DFT results

Calculations on Ta2VC3 [P4/nmm] with PET-OMat-S (machine-learned potential) yield a B_0 of 305 GPa.
Calculations on L12 HfIr3 with optB88-vdW yield a D(E) averaged from about 0.2 eV below to about 0.2 eV above E_F of 0.742 states/eV per atom and a Fermi-surface average of v_F of 4.804 10⁵ m/s.
With DFT-LDA, we obtain for ZrInSe [P4/nmm, no. 129] a calculated VBM–CBM gap of 0.00 eV.
With DFT-LDA, we obtain for CaCuAsN [P4/nmm, no. 129] a D(E) averaged from about 0.2 eV below to about 0.2 eV above E_F of 0.195 states/eV per atom.
Calculations on caesium cyanide [Pmmn, no. 59] with optB88-vdW yield a cell volume per atom of 30.3 Å³/atom.
Calculations on CsYIn2I4Br2 [P1] with DFT (PBEsol) yield a reciprocal of the direction-averaged inverse hole effective mass of 0.710 m_e, a G_H of 1.73 GPa, an E_Hill of 4.93 GPa, a highest zone-center phonon frequency of the computed cell of 175.3 cm-1, a formation energy referenced to the R3 phases of CsYIn2Br6 and CsYIn2I6 of -1.680 meV/atom and a Poisson's ratio ν_H in the Hill approximation of 0.424.
Calculations on LaCuGa2Al4 [P4/mmm] with r2SCAN meta-GGA yield a ρ(300 K) of 21.7 micro-ohm cm.
Calculations on Co3Si2 [R-3m, no. 166] (on the lattice of Co3Ge2) with PBEsol+DMFT yield a max. long-lived d moment (PM state) of 0.347 μ_B, a largest instantaneous d-shell moment m_inst of 1.435 μ_B and an effective mass enhancement of 1.641.
Calculations on Ba2RuSnO6 [P4/mmm] with DFT-LDA yield a D(E) averaged from about 0.2 eV below to about 0.2 eV above E_F of 0.433 states/eV per atom.
With DFT (PBEsol), we obtain for Ag4SiGeTe6 [Cm, no. 8] a lowest Γ-point phonon frequency excluding acoustic modes (imaginary reported as negative) of 25.50 cm-1.
Calculations on V5Pd [Cmmm, no. 65] (at 1.5 GPa) with rev-vdW-DF2 yield a cell volume per atom of 13.3 Å³/atom.
Calculations on scandium orthoniobate [Cmc2_1, no. 36] (+2.4% biaxial strain in the (001) plane, other dimensions held) with r2SCAN meta-GGA yield a total energy per atom referenced to zero strain of 13.48 meV/atom and an avg. in-plane stress (+ = tension) of 6.833 GPa.
With RPA@r2SCAN, we obtain for NaNbO2 [R3m, no. 160] an enthalpy of formation of -2.40 eV per atom.
With GAM, we obtain for Be2CdZnSe4 [P3m1] a cell volume per atom of 23.0 Å³/atom.
With DFT (PBEsol), we obtain for Cu2Al2S2TeSe [P1, no. 1] (remark: doubtful) a total (electronic + ionic) dielectric constant of 10.3.
Calculations on L10 NiFe [P4/mmm] with DFT-LDA yield a net spin moment of 1.47 Bohr magnetons per atom. Measurements on NiFe (alloy, Fm-3m) find a saturation moment per atom of 1.64 μB (magnetic induction).
With r2SCAN+D3(BJ), we obtain for Tl3Ga3SeS2Te3 [P1, no. 1] a lowest Γ-point phonon frequency excluding acoustic modes (imaginary reported as negative) of 28.91 cm-1.
Calculations on LuIn2AuO6 [P-1, no. 2] with optB88-vdW yield a cell volume per atom of 13.1 Å³/atom.
Calculations on CaTlSCl [R3m, no. 160] with DFT-LDA yield a calculated min. direct gap of 2.806 eV.
With DFT-LDA, we obtain for SrCuGe [P63/mmc] (-0.8% biaxial strain in the (11-20) plane) a calculated VBM–CBM gap of 0.00 eV.
Calculations on PdIrGe2 [Pmc21] with r2SCAN meta-GGA yield an electron-phonon coupling constant λ of 0.253 and an electron MFP at room temperature of 11.34 nm.
With HSE06 hybrid DFT, we obtain for ZnLaCoAl2 [P4/mmm, no. 123] a D(E) averaged from about 0.2 eV below to about 0.2 eV above E_F of 0.249 states/eV per atom.
Calculations on Cu3Ag [I4/mmm, no. 139] (on the lattice of Cu3In) with r2SCAN meta-GGA yield a D(E) averaged from about 0.2 eV below to about 0.2 eV above E_F of 0.292 states/eV per atom, a Fermi-surface average of v_F of 11.32 10⁵ m/s, a polarization-averaged intraband plasma energy of 8.831 eV, an ab-plane unscreened plasma frequency of 8.806 eV, a Drude plasma energy ħω_p along the c axis of 8.882 eV and a (ρλ)_avg over directions of 7.504 10⁻¹⁶ Ω m².
With HSE06 hybrid DFT, we obtain for chalcopyrite cadmium silicon diarsenide (+2% biaxial strain in the (100) plane) a lowest Γ-point phonon frequency excluding acoustic modes (imaginary reported as negative) of 53.58 cm-1.
Calculations on AgGaPH [P3m1, no. 156] with rMS-RPBEl yield an enthalpy of formation of 0.19 eV per atom.
Calculations on iron digermanide [Fmmm, no. 69] with optB86b-vdW+SOC yield a maximum spin magnetic moment on a single atom of 1.261 μ_B and a maximum magnitude of the site-projected orbital moment of 0.024 μ_B. Measurements on FeGe2 (I4/mcm) find an ordered moment of 1.2 μB (for Fe).
With DFT (PBEsol), we obtain for V2GaC [R3m] a Debye temperature from elastic constants of 662.1 K.
Calculations on CaPtPb2O6 [Cmmm, no. 65] with mBEEF yield a cell volume per atom of 14.3 Å³/atom.
With r2SCAN+SOC, we obtain for ScTiRh [P4/nmm, no. 129] a cell volume per atom of 17.7 Å³/atom.
With r2SCAN meta-GGA, we obtain for MgMoF6 [R-3] (remark: doubtful: it relaxed to a cell whose proportions differ from the given one's by over 8%) a calculated VBM–CBM gap of 0.59 eV.
Calculations on LiScNiSi [F-43m] (+1.2% biaxial strain in the (001) plane) with Hartree-Fock yield a cell volume per atom of 14.4 Å³/atom.
Calculations on ZnSbAs [P3m1] with r2SCAN meta-GGA yield a theoretical density of 6.721 g cm⁻³, an average nearest-neighbor distance of 2.708 Å, a lattice parameter a of 3.875 Å, a c-axis lattice parameter of 4.979 Å and a ⟨d_NN⟩ (Zn site, 6-fold coordination) of 2.764 Å.